Q: What does LDA give for Ni₈CoFe₃ (P2/m)?
A: The smallest first-neighbour distance of nickel is 2.423 Å and the longest Ni–neighbour distance in the first coordination sphere is 2.455 Å.

In experiments on CdSiO3 (P21/c), the band gap is 5.1 eV (powder, 10 K, synchrotron UV-VUV luminescence excitation edge).
Task: estimate the HSE06@PBE result for CdSiO₃ (C2/m).
Answer: calculated min. direct gap 3.776 eV